compound; symmetry; case; method; result; measured
Cu2HgSnS2Se2; Fmm2; Cl substituting for Se, 12.5% Cl; r2SCAN; "lattice constant a 8.038 Å; lattice constant b 8.056 Å; lattice constant c 11.39 Å; mean distance from the doped site to its 4 nearest neighbours 2.686 Å; change in volume per atom 0.324 %"; -
Co5CuAl6; Cmmm; Mn substituting for Co (site 3 of 3), 5% Mn; PBEsol; "lattice constant a 4.030 Å; lattice constant b 12.11 Å; lattice constant c 5.674 Å; mean distance from the doped site to its 8 nearest neighbours 2.471 Å; change in volume per atom 0.149 %"; -
Mg2VI6; P-1; point defect Cl_I (next to 3 Mg), site fraction 1/24; r²SCAN+D3(BJ); "lattice constant a 4.107 Å; lattice constant b 8.347 Å; lattice constant c 9.288 Å; mean distance from the doped site to its 3 nearest neighbours 2.571 Å; change in volume per atom -1.087 %"; -
RuFeIr6; P4/mmm; point defect Co_Fe, site fraction 1/4; r2SCAN; "lattice constant a 3.819 Å; lattice constant c 7.626 Å; mean distance from the doped site to its 12 nearest neighbours 2.698 Å; change in volume per atom -0.232 %"; -
VCoSi; Pnma; -; r2SCAN; "lattice constant a 5.930 Å; lattice constant b 3.517 Å; lattice constant c 6.772 Å; density 6.489 g/cm³; mean distance to the nearest neighbour 2.316 Å; shortest distance between two atoms 2.225 Å"; a = 5.954, b = 3.596, c = 6.856 Å (293 K, diffraction, on the paper's own axes)
Rh2PtNi; P4/mmm; point defect Fe_Ni, site fraction 1/8; r2SCAN; "lattice constant a 3.775 Å; lattice constant c 3.803 Å; mean distance from the doped site to its 12 nearest neighbours 2.681 Å; change in volume per atom 0.314 %"; -
TiTaMo2; P4/mmm; vanadium atom occupying a Ta lattice site, site fraction 1/8; r2SCAN; "lattice constant a 4.501 Å; lattice constant c 3.167 Å; mean distance from the doped site to its 8 nearest neighbours 2.699 Å; change in volume per atom -0.942 %"; -
Ca2Au3InGa4; P-4m2; -; r2SCAN; "lattice constant a 4.299 Å; lattice constant c 11.24 Å; density 8.512 g/cm³; mean distance to the nearest neighbour 2.717 Å; mean distance from Ga to its 4 nearest neighbours 2.631 Å"; -